Calculated properties

Formula	Symmetry	Case	Theory	Remark	Result	experiment
LaSi	Pnma	on the lattice of ZrSi	PBEsol+SOC	-	density of electronic states g(E) within roughly 0.2 eV on either side of the Fermi level 0.698 states/eV per atom	-
stannite ZnCu₂SiTe₄	I4̄2m, No. 121	-	r2SCAN meta-GGA	-	formation energy from the elements -0.2 eV/atom	-
MgS	Pmmn	-	r2SCAN meta-GGA	without LO-TO splitting	ω_max(Γ) 428 cm-1	MgS (Fm-3m): highest zone-centre phonon 240 cm⁻¹ (infrared spectroscopy)
SrAl2	Imma	-	DFT-LDA	-	density of electronic states g(E) within roughly 0.4 eV on either side of the Fermi level 0.373 states/eV per atom	-
NbHf₂C₃	P3̄m1, No. 164	uniaxial strain ∥ [0001]: +1.6%, transverse dimensions constant	r2SCAN meta-GGA	-	calculated energy gap 0.0 eV	-
Rb2TeBr6	I4/m	-	vdW-DF3-opt1	-	formation energy from the elements -1.3 eV/atom	-
YTlGeI6	P312	-	DFT (PBEsol)	without LO-TO splitting	ω_max(Γ) 172 cm-1	-
Zr₂N₂Se	P6₃/mmc, No. 194	biaxially strained by -0.5% in the (0001) plane	HSE06 hybrid DFT	-	lattice constant a 3.619 Å; unit-cell parameter c 13.25 Å; ρ 6.395 g/cm3; mean nearest-neighbour (NN) spacing 2.287 Å; minimum first-shell coordination distance d_min of Zr 2.133 Å; maximum first-shell bond length around zirconium 2.172 Å	unstrained Zr2N2Se (P63/mmc): a = 3.64, c = 13.164 Å
Ni₂Ru₃	Cmmm, No. 65	-	r2SCAN meta-GGA	without LO-TO splitting	ω_max(Γ) 322 cm-1	-
Zn₂PN₃	Cmc2₁, No. 36	-	PET-OMAD-S (machine-learned potential)	-	formation energy from the elements -0.5 eV/atom	-
LaScO₃	C2/c, No. 15	-	r2SCAN meta-GGA	-	mean high-frequency relative permittivity 4.667; directionally averaged long-wavelength refractive index 2.160	LaScO3 (Pnma): refractive index 2.11 (film, ellipsometry at 400 nm)
Tl₂HgCl₂	I4/mmm, No. 139	-	r2SCAN meta-GGA	-	CBM effective mass 0.35 m_e	-